Calculated properties

Ag$_3$Al (space group #225)
functional: LAK
formation energy: 0.1 eV/atom

GaAl6N7 (space group R3m), -1.5% biaxial strain in the (0001) plane
functional: DFT-PBEsol
lattice constant a: 3.061 Å
lattice constant c: 53.59 Å
density: 3.776 g/cm³
mean distance to the nearest neighbour: 1.883 Å
shortest distance from Ga to its first shell of neighbours: 1.907 Å
longest distance from Ga to its first shell of neighbours: 1.947 Å

MgCr$_4$S$_6$ (space group #148)
functional: PET-OMat-S (machine-learned potential)
lowest optical phonon at the zone centre (negative if imaginary): 157.0 cm⁻¹

InBiC3N6 (space group R3c)
functional: DFT (LDA)
electron effective mass: 1.27 m_e

Janus SnSSe
functional: rev-vdW-DF2
bulk modulus: 33 GPa

Mo4SeTe7 (space group Pm), +1.5% biaxial strain in the (001) plane
functional: HSE06@PBE
theoretical smallest direct gap: 1.256 eV

zinc-blende SiGe (space group F-43m), +1% uniaxial strain along [111]
functional: PET-OMAD-S (machine-learned potential)
volume: 21 Å³/atom

Ge4SSe2Te (space group Pm)
functional: rev-vdW-DF2
hole mass (harmonic mean over directions): 0.313 m_e

ordered In$_{0.5}$Ga$_{0.5}$Sb (space group #156)
functional: DFT-PBEsol
remark: without LO-TO splitting
highest zone-center phonon: 204 cm-1

HfTiSSe$_3$ (space group #156), uniaxial strain ∥ [11-20]: +1.5%
functional: PBE+D3(BJ)
mean transverse strain: -0.276 %

ordered In$_{0.5}$Al$_{0.5}$N (space group #156), biaxially strained by +0.5% in the (0001) plane
functional: DFT-PBEsol
lattice constant a: 3.324 Å
lattice constant c: 5.433 Å
density: 5.425 g/cm³
mean distance to the nearest neighbour: 1.957 Å
shortest distance from Al to its first shell of neighbours: 1.868 Å
longest distance from Al to its first shell of neighbours: 1.993 Å

MgCoZn8O10 (space group P3m1)
functional: PBE+U
magnetic moment: 0.1 μB/atom

SnBiSbTe4, sheet, -1.5% biaxial strain in its plane
functional: WC
electron affinity: 4.1 eV

Hg3ZnTe4 (space group P-4m2)
functional: DFT (LDA)
remark: without LO-TO splitting
highest zone-center phonon: 177 cm-1

FeO (space group #225)
functional: DFT-PBE
lattice constant a: 4.311 Å
density: 5.957 g/cm³
mean distance to the nearest neighbour: 2.155 Å
shortest distance from Fe to its first shell of neighbours: 2.155 Å
longest distance from Fe to its first shell of neighbours: 2.155 Å
experiment: a = 4.332 Å (face-centred cubic), density 5.7 g/cm³ (wüstite, NaCl type, iron-deficient Fe1-xO)

ordered Ge$_{0.5}$Si$_{0.5}$O$_2$ (space group #4), biaxially strained by -0.75% in the (001) plane
functional: DFT-PBE
lattice constant a: 5.041 Å
lattice constant b: 5.077 Å
lattice constant c: 7.155 Å
density: 2.987 g/cm³
mean distance to the nearest neighbour: 1.673 Å
shortest distance from Ge to its first shell of neighbours: 1.754 Å

LaBiAl$_2$O$_6$ (space group #121), uniaxial strain ∥ [001]: -0.5%
functional: SevenNet-0 (machine-learned potential)
volume: 11 Å³/atom

SnGeSi$_4$N$_8$ (space group #6)
functional: GFN1-xTB (tight binding)
remark: without LO-TO splitting
highest zone-center phonon: 939 cm-1

CsFeS$_2$ (space group #71), +3% (001) biaxial strain, out-of-plane dimension fixed
functional: SevenNet-0 (machine-learned potential)
energy relative to the unstrained cell: 5.876 meV/atom
mean in-plane stress, positive in tension: 0.958 GPa

S$_2$SiO$_6$ (space group #14)
functional: SevenNet-l3i5 (machine-learned potential)
remark: without LO-TO splitting
highest zone-center phonon: 945 cm-1

Cs$_3$RbPt$_2$Cl$_{12}$ (space group #115)
functional: DFT-PBE
static dielectric constant: 7

K$_4$PbI$_6$ (space group #55)
functional: DFT (LDA)
theoretical smallest direct gap: 3.054 eV

SnPbZr$_2$O$_6$ (space group #25)
functional: DFT-r2SCAN
volume: 15 Å³/atom

Cd$_2$TiSiO$_6$ (space group #225)
functional: r²SCAN+D3(BJ)
formation energy: -2.3 eV/atom

LiCoPO$_4$ (space group #148)
functional: PET-OMat-S (machine-learned potential)
remark: not the ground state
volume: 12 Å³/atom
experiment: LiCoPO4 (Pnma): volume 10.15 Å³/atom (243 K, diffraction)

Pb$_2$ZrNbO$_6$ (space group #123)
functional: DFT-PBEsol
volume: 14 Å³/atom

HfSeTe, sheet
functional: PET-OMAD-S (machine-learned potential)
remark: without LO-TO splitting
highest zone-center phonon: 208 cm-1

spinel MgGa2O4 (space group Fd-3m)
functional: DFT-PBE
transverse speed of sound in a polycrystal: 3.883 km/s
elastic Debye temperature: 584.5 K

Sc$_2$Mo$_4$Al$_3$C$_3$ (space group #63), biaxially strained by -1.6% in the (001) plane
functional: DFT (LDA)
density of states within about 0.4 eV of the Fermi level: 0.546 states/eV per atom

NaGdO$_2$ (space group #141), biaxially strained by +1% in the (001) plane
functional: PET-OMat-S (machine-learned potential)
lowest optical phonon at the zone centre (negative if imaginary): 87.73 cm⁻¹

ordered WS$_{0.25}$Se$_{1.75}$ (space group #156), biaxially strained by +0.8% in the (0001) plane
functional: rev-vdW-DF2
lattice constant a: 3.311 Å
lattice constant c: 25.92 Å
density: 8.906 g/cm³
mean distance to the nearest neighbour: 2.530 Å
shortest distance from Se to its first shell of neighbours: 2.547 Å
longest distance from Se to its first shell of neighbours: 2.555 Å

quartz (SiO$_2$) (space group #152), biaxially strained by -2.4% in the (0001) plane
functional: revPBE
electron effective mass: 0.50 m_e
experiment: SiO2 (amorphous): electron mass 0.5 m_e (film, tunnelling effective mass, thermally grown thin oxide, Fowler-Nordheim tunnelling)